First-principles data

We ran DFT-PBEsol on RbCaSbBr6 (P312) and found that its volume is 38.5 Å3/atom. When chalcopyrite copper indium telluride is calculated with DFT-r2SCAN, the volume is 30.3 Å3/atom. Measurements on it find a volume of 29.33 Å³/atom (diffraction).